HfZr2Rh2NiAl3(010) slab (space group Amm2, no. 38), 12.1-Å-thick slab
functional: WC
density of states within about 0.2 eV of the Fermi level: 0.764 states/eV per atom

ZrCo4Pd (space group F-43m, no. 216), neutral V_Pd center, simulation box of 24 atoms
functional: r2SCAN+rVV10
density of states within about 0.4 eV of the Fermi level: 0.894 states/eV per atom
spin polarisation near the Fermi level: -61.02 %
net spin moment of the cell: 24.06 μB
largest spin moment on one atom: 1.823 μB

MgRh2, (10-10) thin film, thickness ≈ 13 Å, Al substituted for the outermost Mg
functional: hybrid DFT (HSE06)
density of states within about 0.2 eV of the Fermi level: 0.389 states/eV per atom

MgTe (space group Pmmn), (010) surface, 14.0 Å film
functional: DFT (PBEsol)
ionization potential: 5.79 eV

Cd5Se3Te2(100) slab (space group I-4m2, no. 119), 4.4-Å-thick slab
functional: hybrid DFT (HSE06)
calculated smallest direct gap: 2.515 eV
expt.: CdSe0.6Te0.4 (hexagonal, P63mc): band gap = 1.55 eV (film, optical absorption)

CsSrF3 (space group P4/mbm), neutral Cs-on-Sr antisite, 40-atom cell
functional: BLYP
calculated widest gap near the Fermi level: 5.969 eV
calculated gap between filled and empty levels: 0.099 eV

Pd8AgZn2(100) slab (space group C2/m, no. 12), 6.5-Å-thick slab
functional: DFT (LDA)
work function: 4.86 eV

RbKH2I4 (space group I422)
functional: vdW-DF-cx
calculated band gap: 3.94 eV